First-principles data

Cu7Ni (space group I4/mmm) was studied in EAM (force field) (remark: without LO-TO splitting), where its ω_max(Γ) equals 284 cm-1.
CoAg6Al (space group P4/mmm) was studied in PBEsol+SOC, where its DOS within ~0.4 eV of EF equals 0.596 states/eV per atom, its max. atomic spin moment ms equals 1.657 Bohr magnetons and its maximum absolute m_orb over all atomic sites equals 0.166 Bohr magnetons.
Within r2SCAN meta-GGA, MnNaPO5 (space group P-1) (remark: doubtful) is found to have a CBM effective mass of 2.30 m_0.
Within AM05, Ca3WO6 (tricalcium tungstate) (space group Fm-3m) (under 3 GPa) is found to have a calculated min. direct gap of 2.867 eV.
Within HSE06 hybrid DFT, zircon scandium orthovanadate ((001) in-plane biaxial strain of +2%) is found to have an a of 6.925 angstrom, a unit-cell edge length c of 6.032 angstrom, a mass per unit volume of 3.672 g/cm^3, a nearest-neighbor distance averaged over all atoms of 1.781 angstrom, a min. V–1NN distance of 1.698 angstrom and a longest center-to-vertex distance in the V coordination polyhedron of 1.698 angstrom. In experiments on unstrained ScVO4 (I41/amd), a = 6.8, c = 6.153 Å (powder X-ray diffraction) and the density is 3600 kg/m³, or 3.6 g/cm³.
Sb2STe2 (space group R-3m) was studied in DFT-LDA (remark: doubtful: the gap is so narrow that the bands may be crossed or inverted), where its calculated min. direct gap equals 0.030 eV.
Within r2SCAN meta-GGA, Ir4RhHf5 (space group P4/mmm) is found to have a calculated electronic band gap of 0.0 eV.
Within r2SCAN meta-GGA, Al3P2Sb (space group Immm) is found to have a mass per unit volume of 3.949 g/cm^3, a nearest-neighbor distance averaged over all atoms of 2.490 angstrom, an a of 3.583 angstrom, a unit-cell parameter b of 5.340 angstrom, a unit-cell edge length c of 11.63 angstrom and a ⟨d⟩ from the P site to its 6 NNs of 2.574 angstrom.
Within r2SCAN meta-GGA, NbCuO3 (space group C2/m) (+1.5% [001] uniaxial strain, lateral dimensions fixed) (remark: doubtful) is found to have a hole effective mass mh* harmonically averaged over directions of 4.588 m_0.
Within DFT (PBEsol), Ni2Co3Rh (space group Amm2) ((001) in-plane biaxial strain of -1.2%) is found to have a mean atomic volume of 11 Å³ per atom.
PdCaBN (space group P4/nmm) was studied in SevenNet-l3i5 (machine-learned potential), where its enthalpy of formation equals -1.0 eV per atom.
Within r2SCAN meta-GGA, TaVS4 (space group P2/c) is found to have a mean atomic volume of 18 Å³ per atom.